DFT results

Crystal	Space group	Case	Functional	Remark	Result	experimental value
Sr3Ni4Ge4	I-43m	neutral Sr vacancy, 33-atom cell	DFT-PBEsol	-	N(E) within ~0.4 eV of EF 0.601 states/eV per atom	-
C2 Hf1 Ta2	Immm	-	DFT-r2SCAN	-	N(E) within ~0.4 eV of EF 0.296 states/eV per atom	-
Ba2 Bi1 O6 Yb1	R-3	neutral oxygen vacancy defect (Vac(O)), 30-atom cell	r2SCAN+rVV10	-	N(E) within ~0.4 eV of EF 1.278 states/eV per atom	-
ordered Hf0.6Zr0.4Se1.2Te0.8	P3m1	neutral zirconium vacancy defect (Vac(Zr)) (site 2 of 2), 45-atom cell	HSE06+D3(BJ)	-	N(E) within ~0.4 eV of EF 0.099 states/eV per atom	-
Rh3 Sn1 Sr2	R-3m	-	DFT-PBEsol	-	N(E) within ~0.4 eV of EF 0.657 states/eV per atom	-
RuAl5	I4/mcm	Si substituting for Al (2-fold site), 10% Si	LAK	-	N(E) within ~0.4 eV of EF 0.352 states/eV per atom	-
ordered ScSe0.25S0.75	Cmmm	bromine replacing sulfur (Br(S)) (site 1 of 2), 1 in 12	DFT-HSE06	-	N(E) within ~0.4 eV of EF 0.391 states/eV per atom	-
Mn1 Pt9 Sc2	P4/mmm	neutral hydrogen interstitial (H(i)), 24-atom cell	MS1	-	N(E) within ~0.4 eV of EF 0.613 states/eV per atom; spin polarisation of the electronic states near the Fermi level 16.39 %; net spin magnetization integrated over the cell 8.826 μ_B; largest atomic spin magnetic moment 4.090 μ_B	-
Au1 In1 Pd1 Y1	F-43m	-	DFT-r2SCAN	-	N(E) within ~0.4 eV of EF 0.467 states/eV per atom	-
AuCu6Sn5	P-6m2	-	DFT-r2SCAN	-	N(E) within ~0.4 eV of EF 0.349 states/eV per atom	-
V2MoMn	P4/mmm	Fe substituting for Mn, 1 in 8	DFT-PBEsol	-	N(E) within ~0.4 eV of EF 0.632 states/eV per atom	-
ordered BaPt3Sn0.5Ge0.5	C2/m	neutral hydrogen interstitial (H(i)), 30-atom cell	DFT-PBEsol	-	N(E) within ~0.4 eV of EF 0.354 states/eV per atom	-
In2 Pt5 Rh1	Pbam	-	rev-vdW-DF2	-	N(E) within ~0.4 eV of EF 0.796 states/eV per atom	-
Rh2 Y3	R-3	-	HSE03	-	N(E) within ~0.4 eV of EF 0.599 states/eV per atom	-
La2 Mg1 N2	I4/mmm	manganese replacing magnesium (Mn(Mg)), 1 in 5	HISS	-	N(E) within ~0.4 eV of EF 0.244 states/eV per atom; spin polarisation of the electronic states near the Fermi level 6.40 %; net spin magnetization integrated over the cell 3.953 μ_B; largest atomic spin magnetic moment 3.849 μ_B	-
ScGe3	P63/mmc	-	MVS	-	N(E) within ~0.4 eV of EF 0.443 states/eV per atom	-
Co1 Mo1 Ru5 W1	Amm2	gallium replacing cobalt (Ga(Co)), 1 in 4	DFT-PBEsol	-	N(E) within ~0.4 eV of EF 0.828 states/eV per atom	-
spinel mercury chromium selenide	-	-	DFT-r2SCAN	-	N(E) within ~0.4 eV of EF 0.094 states/eV per atom; spin polarisation of the electronic states near the Fermi level 60.19 %; largest atomic spin magnetic moment 3.074 μ_B	ordered moment = 3 μB (for Cr, 2 K, saturation magnetization per Cr ion)
Ir1 Rh2 Ta3	P4/mmm	neutral tantalum vacancy defect (Vac(Ta)) (next to 8 Rh and 4 Ta), 24-atom cell	DFT-HSE06	-	N(E) within ~0.4 eV of EF 0.569 states/eV per atom	-
UBi2	P4/nmm	Mg substituting for Bi (5-fold site), 6.25% Mg	DFT (LDA)	not the ground state	N(E) within ~0.4 eV of EF 2.508 states/eV per atom; spin polarisation of the electronic states near the Fermi level 77.96 %; net spin magnetization integrated over the cell 17.01 μ_B; largest atomic spin magnetic moment 2.067 μ_B	-
Co1 Mo2 Ni1	I4/mmm	neutral molybdenum vacancy defect (Vac(Mo)), 32-atom cell	DFT-r2SCAN	-	N(E) within ~0.4 eV of EF 0.747 states/eV per atom; spin polarisation of the electronic states near the Fermi level 14.48 %; net spin magnetization integrated over the cell 8.356 μ_B; largest atomic spin magnetic moment 1.391 μ_B	-
ordered Sr0.5Ca0.5PtSi0.5Ge2.5	Amm2	-	LAK	-	N(E) within ~0.4 eV of EF 0.302 states/eV per atom	-
C11b Cr2Al	I4/mmm	yttrium replacing chromium (Y(Cr)), 1 in 18	DFT-PBEsol	-	N(E) within ~0.4 eV of EF 0.810 states/eV per atom	-
B8 La1 U1 W2	Amm2	-	DFT-PBEsol	-	N(E) within ~0.4 eV of EF 0.582 states/eV per atom; spin polarisation of the electronic states near the Fermi level 12.84 %; largest atomic spin magnetic moment 0.366 μ_B; UWB4–LaWB4 mixing energy (Cmmm endmembers as reference) 20.32 meV/atom	-